At the r2SCAN level, Cd1 La1 Lu1 O6 Si1 [R3, rhombohedral] (constrained to the MgLaLuSiO6 lattice) shows a lowest zone-centre optic mode frequency (negative when imaginary) of 125.8 cm-1, a ⟨ε_∞⟩ of 4.256, an isotropically averaged refractive index n(λ → ∞) of 2.063 and a birefringence (n_e − n_o) of -0.073.
According to r2SCAN, Fe3 In1 [Pm-3m, cubic] (remark: without LO-TO splitting) has a highest-frequency Γ mode without LO–TO splitting of 267 cm-1.
According to PET-MAD-S 1.6 (machine-learned potential), Ge4RuP4 [P1] (+1.5% biaxial strain in the (001) plane) (remark: without LO-TO splitting) has a highest-frequency Γ mode without LO–TO splitting of 374 cm-1.
According to PBEsol, Ge2 Si1 Sn1 [R3m, rhombohedral] (under an applied pressure of 1 GPa) has a N(E) within ~0.2 eV of E_F of 0.058 states/eV per atom.
At the r2SCAN level, Mg1 Rh1 Sc1 Sn1 [F-43m, cubic] (remark: doubtful) shows a mean Fermi velocity ⟨v_F⟩ of 6.230 10⁵ m/s.
At the r2SCAN level, Ag1 Al3 Ga2 Mg3 [P-62m, hexagonal] shows a phonon-limited basal-plane resistivity at room temperature of 11.38 μΩ·cm, a ρ_ph(300 K) along c of 8.950 μΩ·cm, an electron-phonon mass enhancement parameter λ of 0.392 and an electron mean free path λ (300 K) of 12.41 nm.
At the LDA level, Au10 Ge1 Sn1 [P-1, triclinic] shows an atomic volume of 17.1 Å^3/atom.
According to LDA, Au2 Pd3 Sr1 [P6/mmm, hexagonal] has a formation energy from the elements of -0.47 eV/atom.
According to PET-OMat-S (machine-learned potential), Cd1 Hg1 Se3 Zn1 [Pmm2, orthorhombic] has a formation energy from the elements of -0.50 eV/atom.
According to r2SCAN, N1 Nb2 Ta1 [Cmmm, orthorhombic] (constrained to the TaCr2N lattice) has a calculated bandgap of 0.00 eV.
According to PET-OMat-S+D3(BJ) (machine-learned potential), Ag2 Ge1 S3 Se1 Zn1 [Cm, monoclinic] (remark: without LO-TO splitting) has a highest-frequency Γ mode without LO–TO splitting of 362 cm-1.
According to r2SCAN, Ga2 Hg1 S2 Se2 [C2, monoclinic] (remark: doubtful: two programs disagree under PBEsol) has a minimum first-shell coordination distance d_min of Ga of 2.290 Å.
According to HSE06, Al3 As3 In1 Sb1 [Pm, monoclinic] has a calculated direct gap E_g,dir of 1.367 eV and a direction-averaged hole mass m_h (harmonic mean) of 0.246 mₑ.
According to rVV10, F1 Mg1 O2 Sb1 [P21/m, monoclinic] (uniaxial [001] strain of +2%, laterally clamped) has a ΔE vs. the undeformed cell of 2.190 meV per atom and a uniaxial normal stress (compression negative) of 2.463 GPa.
At the rVV10 level, Bi1 S6 Sb3 [Pm, monoclinic] shows a compression modulus of 29 GPa.
At the PBEsol level, Ag1 S1 Sb1 [C2/m, monoclinic] (under an applied pressure of 3 GPa) shows a lowest zone-centre optic mode frequency (negative when imaginary) of 39.40 cm-1.
According to PBEsol, Ni5InP [P4/mmm] has an elastic constant C33 of 301.5 GPa, an elastic constant C44 of 80.96 GPa, a Poisson's ratio from the Hill-averaged bulk and shear moduli of 0.315, a speed of sound (longitudinal, polycrystalline) of 5.911 km s⁻¹, a speed of sound (shear waves, polycrystal) of 3.070 km s⁻¹ and a Debye temperature derived from elastic moduli of 446.7 K.
At the r2SCAN level, Ca1 Co3 Ge1 Sn1 [P-6m2, hexagonal] (constrained to the CaRh3SnGe lattice) (remark: doubtful) shows a lowest zone-centre optic mode frequency (negative when imaginary) of 75.39 cm-1.
At the HSE06 level, Nb1 O6 Pb2 Zr1 [R3m, rhombohedral] shows an atomic volume of 13.9 Å^3/atom.
At the HSE06 level, La3As2O [Immm] shows a lowest zone-centre optic mode frequency (negative when imaginary) of -108.2 cm-1.
At the PBEsol level, C1 Hf1 In1 Ti2 [P4/mmm, tetragonal] shows a N(E) within ~0.2 eV of E_F of 0.719 states/eV per atom, a Hill-averaged shear modulus G_H of 93.44 GPa, an E_Hill of 234.0 GPa, an elastic constant C11 of 300.5 GPa, an elastic constant C12 of 90.56 GPa and an elastic constant C13 of 75.52 GPa.
According to PBEsol, Si1 Zn2 Zr1 [P4/mmm, tetragonal] has an atomic volume of 15.4 Å^3/atom.
Experiment gives OsB2 (Pmmn) at ambient pressure an electron–phonon coupling constant of 0.5 (by McMillan's formula, inverted McMillan formula). According to r2SCAN, RuB2-type osmium diboride (under an applied pressure of 3 GPa) has an electron-phonon mass enhancement parameter λ of 0.479 and an electron mean free path λ (300 K) of 7.012 nm.
According to r2SCAN, Cu3Au-type MnNi3 (+2% strain applied along the [001] axis) (remark: without LO-TO splitting) has a highest-frequency Γ mode without LO–TO splitting of 298 cm-1.